Computed values

[PBE+D3(BJ)] ScSbSeTe2 (space group R3m): density of states at the Fermi energy = 0.010 states/eV per atom
[rev-vdW-DF2] KLaRu2O6 (space group Amm2): calculated band gap = 0.00 eV
[GGA-PBEsol] InGa2Al3N6 (space group P3m1): a-axis lattice constant = 3.198 Å, cell parameter along the c axis = 15.65 Å, theoretical density = 5.022 g/cm^3, mean nearest-neighbour distance = 1.925 Å
[r²SCAN] BSbO4 (space group I41/amd) (remark: without LO-TO splitting): highest optical phonon frequency at Γ = 975 1/cm
[r²SCAN] CaLa2Se4 (space group I-42d): theoretical density = 5.658 g/cm^3, mean nearest-neighbour distance = 3.003 Å, a-axis lattice constant = 9.034 Å, cell parameter along the c axis = 9.118 Å, average distance from the Se site to its 9 nearest neighbors = 3.257 Å
[SevenNet-0 (machine-learned potential)] ZrSiC2 (space group P3m1): cell volume per atom = 13.3 Å^3/atom
[PET-OMAD-S+D3(BJ) (machine-learned potential)] GaSe (space group P-6m2): heat of formation = -0.52 eV/atom [lab value: formation enthalpy = -159 kJ/mol (298 K)]
[LDA] HfRh3 (space group Pm-3m): electronic DOS in a window of about ±0.2 eV centered on the Fermi energy = 0.924 states/eV per atom, mean Fermi speed = 4.186 10⁵ m/s
[MACE-MPA-0 (machine-learned potential)] Cs4SnTeS3 (space group Cc): cell volume per atom = 46.2 Å^3/atom
[LAK] K2PtF4 (space group I4/mmm), on the lattice of K2NiF4: calculated band gap = 0.00 eV
[PET-MAD-S 1.6 (machine-learned potential)] 2H-SiC (space group P63mc), +1.2% biaxial strain in the (10-10) plane (remark: without LO-TO splitting): highest optical phonon frequency at Γ = 809 1/cm [lab value: unstrained SiC (3-layer polytype, F-43m): highest zone-centre phonon = 795 cm⁻¹ (Raman)]
[PET-OMat-S (machine-learned potential)] Cu3CoN (space group R3m) (remark: without LO-TO splitting): highest optical phonon frequency at Γ = 707 1/cm
[MACE-MPA-0 (machine-learned potential)] SrAg4CdO4 (space group C2): compression modulus = 33 GPa
[GGA-PBEsol] C14 YOs2 (space group P63/mmc), -1.5% biaxial strain in the (0001) plane: electronic DOS in a window of about ±0.4 eV centered on the Fermi energy = 0.837 states/eV per atom, ⟨σ∥⟩ (tension positive) = -5.576 GPa
[GGA-PBE] Sc5Al3N8 (space group Pm), Pm order with 33% unlike pairs: heat of formation = -1.57 eV/atom
[EAM (force field)] Fe7Ni (space group P4/mmm): cell volume per atom = 11.5 Å^3/atom